Simulation summary

Fe3Al2 (space group Fdd2) by r²SCAN (remark: doubtful: it includes the strain energy of another functional's geometry) => formation energy -0.2 eV/atom
Ti4VGa3 intermetallic (space group I4/mmm), substitutional cadmium impurity at the gallium site (Cd_{Ga}) (8-fold site), 1 out of 12 by r²SCAN => substitution energy 1.7 eV
LaY5Al4 intermetallic (space group P4/mmm) by PBEsol => calculated band gap 0.0 eV
MgZnO2 (magnesium zinc oxide) (space group Pmma), (100) surface, film thickness 19.1 Å by HSE06 => ionization potential 6.1 eV
Hf2NbB6 (space group P6/mmm) by OFR2 => density of states within about 0.4 eV of the Fermi level 0.217 states/eV per atom
MoReS3Se (space group Cm), atomically thin sheet, 3-layer stack by r2SCAN+SOC (remark: doubtful) => work function 4.3 eV
Ta3TiVC5 (tantalum titanium vanadium carbide) (space group I4mm) by HSE06 (remark: doubtful: it includes the strain energy of another functional's geometry) => formation energy -0.8 eV/atom
Hf4Zr4C7N (space group Cm), neutral hafnium-site vacancy (V_{Hf}) (site 3 of 4), 48-site supercell, all Δμ = 0 relative to the elemental phases by r2SCAN+SOC (remark: doubtful: it includes the strain energy of another functional's geometry) => formation energy 9.9 eV
CaPtAuAl2 intermetallic (space group P4/nmm), (100) surface, film thickness 4.3 Å by PBEsol => work function 3.3 eV
K2CdSnS4 (potassium cadmium tin sulfide) (space group C2) by HSE06 => calculated widest gap near the Fermi level 3.017 eV, calculated gap between filled and empty levels 3.017 eV [lab value: K2CdSnS4 (monoclinic): band gap = 2.2 eV]
Sr4Ag4Te3SBr4 (space group I4mm) by PBEsol => hole mass (harmonic mean over directions) 0.536 m_e
Cs2SeCl6 (space group Fm-3m), neutral native cesium interstitial (Cs_{i}), calculated in a cell of 36 atoms by DD-r2SCANH => calculated gap between filled and empty levels 3.091 eV, net spin moment of the cell 1 μB, largest spin moment on one atom 0.446 μB
Ba3SiO5 (space group I4/mcm) by evGW0@r2SCAN => calculated widest gap near the Fermi level 5.271 eV, calculated gap between filled and empty levels 5.271 eV
RuIr6Ga intermetallic (space group P4/mmm), neutral ruthenium-site vacancy (V_{Ru}), calculated in a cell of 32 atoms by PBEsol => density of states within about 0.4 eV of the Fermi level 0.833 states/eV per atom
MnFe5CoGe (manganese iron cobalt germanide) (space group Pm) by r²SCAN => volume 12 Å³/atom
MgSc2Co intermetallic (space group P4/mmm), (110) surface, film thickness 6.6 Å by HISS => spin polarisation near the Fermi level -4.37 %, largest spin moment on one atom 1.673 μB
delafossite CuAlO2 (space group R-3m), Pd substituting for Cu, 1 in 16 by HSE06 => lattice constant a 2.854 Å, lattice constant c 17.00 Å, mean distance from the doped site to its 2 nearest neighbours 1.993 Å, change in volume per atom 0.362 %
LaAuPb intermetallic (space group Cmc2_1), substitutional strontium impurity at the lanthanum site (Sr_{La}), 1 out of 8 by PBEsol => lattice constant a 4.841 Å, lattice constant b 8.371 Å, lattice constant c 7.806 Å, mean distance from the doped site to its 14 nearest neighbours 3.502 Å, change in volume per atom 0.223 %
LaOsGe3 (lanthanum osmium germanide) (space group I4mm), (100) surface, film thickness 17.7 Å by r2SCAN+D3(BJ) => work function 4.2 eV
Ta3V3Si2Ge (space group P-6) by PBEsol => energy of mixing from TaVGe and TaVSi in the P-62m structure -12.75 meV/atom, Poisson's ratio (Hill average) 0.300, longitudinal speed of sound in a polycrystal 5.653 km/s, transverse speed of sound in a polycrystal 3.021 km/s, elastic Debye temperature 411.7 K
rock-salt YN (space group Fm-3m), Pt substituting for Y, 1 in 16 by r2SCAN+rVV10 => substitution energy 6.6 eV
Ca2RhNi3Sb4 (calcium rhodium nickel antimonide) (space group P-4m2), neutral antimony-site vacancy (V_{Sb}) (site 3 of 3), 30-site supercell, all Δμ = 0 relative to the elemental phases by MS-PBEl (remark: doubtful: it includes the strain energy of another functional's geometry) => formation energy 3.2 eV
K2HgTe2 (potassium mercury telluride) (space group C2/m) by r²SCAN => volume 44 Å³/atom
Cd3Hg2Zn3S8 (space group P3m1), neutral S vacancy (site 3 of 8), 48-atom cell, from the pure elements by HSE06 (remark: doubtful: it includes the strain energy of another functional's geometry) => formation energy 1.4 eV
Nb6PtAl intermetallic (space group Pm-3), substitutional zinc impurity at the aluminum site (Zn_{Al}), 1 out of 4 by HSE06 => substitution energy 0.8 eV
MgScS2 (magnesium scandium sulfide) (space group R-3m), (11-20) surface, film thickness 10.8 Å by HSEsol => calculated band gap 0.0 eV
TiNbMoAl (space group P4mm) by PBEsol => density of states within about 0.4 eV of the Fermi level 0.570 states/eV per atom
alpha-Sr2VO4 by r²SCAN => volume 13 Å³/atom [lab value: volume = 13.22 Å³/atom (diffraction)]
Ir3B2 (iridium boride) (space group Fdd2), (010) surface, film thickness 9.0 Å by r2SCAN+SOC => work function 5.2 eV
Cu4Sn3Pb5 intermetallic (space group P-43m) by PBEsol+D3 (remark: doubtful) => density of states within about 0.4 eV of the Fermi level 0.578 states/eV per atom
Cd5S3Te2 (space group R3m), (11-20) surface, film thickness 8.6 Å by HSE06 => surface energy 0.2 J/m2
RhAl8 (space group I4/mmm), (100) surface, 4.2 Å film by r2SCAN+SOC => surface energy 1.2 J/m2